DFT results

1. CsHf2Br9 (P2/c): r²SCAN+rVV10 volume per atom 33 Å3/atom
2. VMgCs₂Cl₆ (P-3m1): r²SCAN+U+rVV10 volume per atom 27 Å3/atom
3. BaHgSn2Cl8 (P-1): r²SCAN+rVV10 volume per atom 29 Å3/atom
4. C₁₈H₃₄N₄O₁₀U (P-1): r²SCAN+rVV10 volume per atom 9 Å3/atom
5. RbEuGaTe3 (Cmcm): r²SCAN+rVV10 volume per atom 37 Å3/atom
6. La₂BaH₈ (Immm): r²SCAN volume per atom 13 Å3/atom
7. ThReB4 (Cmmm): r²SCAN volume per atom 11 Å3/atom
8. Sn₂Ca₆Ge (P-62m): r²SCAN volume per atom 31 Å3/atom
9. CuBiFr₂Br₆ (Fm-3m): r²SCAN+rVV10 volume per atom 33 Å3/atom
10. ZnYTe₂ (Amm2): r²SCAN+rVV10 volume per atom 26 Å3/atom
11. Al₃EuSrO₇ (Cmm2): r²SCAN volume per atom 13 Å3/atom
12. Pu₃AgNa₄S₈ (R-3m): r²SCAN volume per atom 23 Å3/atom
13. NiSr₂ (Pnma): r²SCAN+rVV10 volume per atom 36 Å3/atom
14. Sc₄InC₂Bi (P-6m2): r²SCAN volume per atom 19 Å3/atom
15. GaLi₂ (Cmcm): r²SCAN volume per atom 15 Å3/atom [lab value: volume 15.83 Å³/atom (diffraction)]
16. LaYNi2Ga2 (P-3m1): r²SCAN volume per atom 20 Å3/atom
17. MoCd₂KF₈ (P2/m): r²SCAN+U volume per atom 15 Å3/atom
18. MgAlCm3S7 (P63): r²SCAN volume per atom 22 Å3/atom
19. RuCuSr₂O₆ (Cm): r²SCAN volume per atom 12 Å3/atom
20. SnRh₄Y₃ (R-3m): r²SCAN volume per atom 19 Å3/atom
21. C₁₅H₁₆Cl₄S₂Sn (C2/c): r²SCAN+rVV10 volume per atom 12 Å3/atom
22. Pd₃CdRb₂F₁₂ (C2/m): r²SCAN volume per atom 17 Å3/atom
23. C3H3InO6 (P63): r²SCAN+rVV10 volume per atom 12 Å3/atom [lab value: volume 12.11 Å³/atom (298 K, diffraction)]
24. ScTl₅Se₄ (C2/m): r²SCAN+rVV10 volume per atom 29 Å3/atom
25. potassium tellurate (Fddd): r²SCAN volume per atom 20 Å3/atom [lab value: K2TeO4 (Pnma): volume 18.52 Å³/atom (diffraction)]
26. CaAg3Zn (I4mm): r²SCAN volume per atom 21 Å3/atom
27. Na4Pu3AsS8 (R-3m): r²SCAN volume per atom 23 Å3/atom
28. Ni₂MgY₆ (Immm): r²SCAN volume per atom 26 Å3/atom
29. W₂Ra₄Na₂O₁₁ (Amm2): r²SCAN volume per atom 16 Å3/atom
30. K2SrHfH8 (I-4): r²SCAN volume per atom 14 Å3/atom
31. Rh₃Ho₇ (P6₃mc): r²SCAN volume per atom 25 Å3/atom
32. Cu₁₀ScLa (Pmmm): r²SCAN volume per atom 15 Å3/atom